- chromium nickel arsenide (CrNiAs) (space group P-62m): LDA net magnetic moment μ 1.0 μ_B/atom; vs lab value: net moment 0.37 μB/atom (at 4.2 K, from magnetisation, by an Arrott plot, on a polycrystal)
- Pb2SSe, sheet, +2% biaxial strain in its plane: LDA electron affinity 3.5 eV